First-principles data

Q: What does DFT (r2SCAN) give for neutral C in an interstitial position (C_i) in Au (Fm-3m, No. 225) (calculated in a cell of 27 atoms) (remark: doubtful: the k-mesh, or the interpolation on it, may be too coarse)?
A: The near-Fermi-level density of states (DOS, window half-width ≈ 0.4 eV) is 0.309 states/eV per atom.

Q: What does DFT-PBE give for an In dopant on an Al site (In_Al) (14-fold site) in NiCu3Al4 (P4/mmm, No. 123) (x_In = 25%)?
A: The near-Fermi-level density of states (DOS, window half-width ≈ 0.4 eV) is 0.236 states/eV per atom.

Task: estimate the DFT-PBE result for FeCo6Pt7 (P4/mmm, No. 123).
Answer: near-Fermi-level density of states (DOS, window half-width ≈ 0.4 eV) 1.129 states/eV per atom, spin polarisation near the Fermi level -59.79 % and highest spin moment of any atom 2.981 μB

Q: What does DFT (LDA) give for Ta2Se3S (P3m1, No. 156)?
A: The near-Fermi-level density of states (DOS, window half-width ≈ 0.4 eV) is 0.476 states/eV per atom.

Task: estimate the PBEsol+SOC result for Zr2NbCN2 (Imm2).
Answer: near-Fermi-level density of states (DOS, window half-width ≈ 0.4 eV) 0.335 states/eV per atom

Task: estimate the DFT-PBEsol result for a Sc dopant on a Ti site (Sc_Ti) (14-fold site) in Ti3Ta3Ru4Cu2 (P-3m1, No. 164) (x_Sc = 8.33%).
Answer: near-Fermi-level density of states (DOS, window half-width ≈ 0.4 eV) 0.594 states/eV per atom

Task: estimate the DFT-PBEsol result for LaYCo4Au4As4 (Pm, No. 6).
Answer: near-Fermi-level density of states (DOS, window half-width ≈ 0.4 eV) 0.764 states/eV per atom, spin polarisation near the Fermi level -15.09 % and highest spin moment of any atom 0.488 μB

Task: estimate the revTPSS result for a P dopant on a Sn site (P_Sn) in GeSi2C2Sn (I-4m2, No. 119) (1 of 5 replaced).
Answer: near-Fermi-level density of states (DOS, window half-width ≈ 0.4 eV) 0.122 states/eV per atom

Task: estimate the DFT (LDA) result for a Ga dopant on a Pb site (Ga_Pb) in PbSiSe3 (R3m, No. 160) (x_Ga = 14.3%).
Answer: near-Fermi-level density of states (DOS, window half-width ≈ 0.4 eV) 0.158 states/eV per atom

Task: estimate the DFT-PBE result for a neutral Si antisite on the Pt site (Si_Pt) (4-fold site) in Pt2Si (P31m, No. 157) (calculated in a cell of 27 atoms).
Answer: near-Fermi-level density of states (DOS, window half-width ≈ 0.4 eV) 0.256 states/eV per atom

Q: What does DFT-PBEsol give for Si5C2Ge3 (Cm, No. 8)?
A: The near-Fermi-level density of states (DOS, window half-width ≈ 0.4 eV) is 0.190 states/eV per atom.

Task: estimate the r²SCAN+D3(BJ) result for Cl substituting for S in Nb2CS2 (R-3m) (1 in 14).
Answer: near-Fermi-level density of states (DOS, window half-width ≈ 0.4 eV) 0.285 states/eV per atom

Task: estimate the vdW-DF-C09 result for a Cd dopant on a Co site (Cd_Co) in Li2CoNiO4 (Imma, No. 74) (1 of 4 replaced).
Answer: near-Fermi-level density of states (DOS, window half-width ≈ 0.4 eV) 0.322 states/eV per atom, spin polarisation near the Fermi level 52.21 %, total spin magnetic moment of the cell 3.011 μB and highest spin moment of any atom 0.581 μB

Experimentally, V4GaS8 (rhombohedral lacunar spinel, R3m) has an ordered moment of 0.22 μB (for V, 1.5 K, powder neutron diffraction).
Q: What does DFT (LDA) give for cubic V4GaS8?
A: The near-Fermi-level density of states (DOS, window half-width ≈ 0.4 eV) is 0.698 states/eV per atom and the highest spin moment of any atom is 0.000 μB.

Q: What does DFT (LDA) give for SeS (P4/mmm)?
A: The near-Fermi-level density of states (DOS, window half-width ≈ 0.4 eV) is 0.488 states/eV per atom.

Task: estimate the WC result for 211 MAX phase V2AlC.
Answer: near-Fermi-level density of states (DOS, window half-width ≈ 0.4 eV) 0.552 states/eV per atom

Q: What does DFT-PBE give for GaAlNAs (P3m1, No. 156) (remark: doubtful)?
A: The near-Fermi-level density of states (DOS, window half-width ≈ 0.4 eV) is 0.091 states/eV per atom.

Q: What does DFT (LDA) give for the (11-20) surface of α-MnTe (P6_3/mmc, No. 194) (4.2 Å slab) (remark: not the ground state)?
A: The near-Fermi-level density of states (DOS, window half-width ≈ 0.4 eV) is 0.902 states/eV per atom, the spin polarisation near the Fermi level is 6.07 % and the highest spin moment of any atom is 3.853 μB.

Q: What does DFT (r2SCAN) give for Hf substituting for Ti in Zr3Ti2Si3 (P63/mcm) (12.5% Hf)?
A: The near-Fermi-level density of states (DOS, window half-width ≈ 0.4 eV) is 0.534 states/eV per atom.

Task: estimate the SCAN result for Fe3NiB2 (Fmm2, No. 42).
Answer: near-Fermi-level density of states (DOS, window half-width ≈ 0.4 eV) 0.433 states/eV per atom, spin polarisation near the Fermi level -37.48 % and highest spin moment of any atom 2.511 μB

Q: What does DFT (r2SCAN) give for HfMoAs2 (Imm2, No. 44) (remark: doubtful: the average over energy may be far from the value at the Fermi level itself, and can even change the other way)?
A: The near-Fermi-level density of states (DOS, window half-width ≈ 0.4 eV) is 0.235 states/eV per atom.

Q: What does DFT-PBEsol give for a neutral Cu vacancy defect (Vac_Cu) in CuAl5 (P-3m1, No. 164) (calculated in a cell of 48 atoms)?
A: The near-Fermi-level density of states (DOS, window half-width ≈ 0.4 eV) is 0.374 states/eV per atom.

Task: estimate the DFT (r2SCAN) result for YPtCu4 (F-43m, No. 216).
Answer: near-Fermi-level density of states (DOS, window half-width ≈ 0.4 eV) 0.467 states/eV per atom

Task: estimate the DFT (LDA) result for CoNi2Al3 (P2_1/m, No. 11).
Answer: near-Fermi-level density of states (DOS, window half-width ≈ 0.4 eV) 0.540 states/eV per atom

Q: What does DFT (LDA) give for Nb substituting for V in HfVS4 (P-3m1) (1 in 4)?
A: The near-Fermi-level density of states (DOS, window half-width ≈ 0.4 eV) is 0.399 states/eV per atom, the spin polarisation near the Fermi level is 55.47 %, the total spin magnetic moment of the cell is 3.825 μB and the highest spin moment of any atom is 1.177 μB.

Q: What does DFT (r2SCAN) give for Sn4S3Se2Te3 (Pm, No. 6)?
A: The near-Fermi-level density of states (DOS, window half-width ≈ 0.4 eV) is 0.221 states/eV per atom.

Q: What does DFT-PBEsol give for a Ga dopant on an Al site (Ga_Al) (next to 8 Rh) in IrRh4Al5 (P4/m, No. 83) (1 of 15 replaced) (remark: doubtful)?
A: The near-Fermi-level density of states (DOS, window half-width ≈ 0.4 eV) is 0.282 states/eV per atom.

Q: What does r²SCAN+SOC give for PbSiGe2 (R3m, No. 160)?
A: The near-Fermi-level density of states (DOS, window half-width ≈ 0.4 eV) is 0.142 states/eV per atom.

Task: estimate the optB88-vdW result for LiPtAl2 (Fm-3m, No. 225).
Answer: near-Fermi-level density of states (DOS, window half-width ≈ 0.4 eV) 0.212 states/eV per atom

Q: What does DFT (LDA) give for InGaNAs (P3m1)?
A: The near-Fermi-level density of states (DOS, window half-width ≈ 0.4 eV) is 0.116 states/eV per atom.

Q: What does DFT-PBEsol give for an O dopant on a N site (O_N) (site 5 of 6) in HfZr3Ti2N6 (Amm2, No. 38) (x_O = 16.7%)?
A: The near-Fermi-level density of states (DOS, window half-width ≈ 0.4 eV) is 0.378 states/eV per atom.

Task: estimate the DFT-PBE result for an As dopant on a Sn site (As_Sn) (3-fold site) in Ge2Si3C3Sn2 (P3m1, No. 156) (1 of 6 replaced).
Answer: near-Fermi-level density of states (DOS, window half-width ≈ 0.4 eV) 0.194 states/eV per atom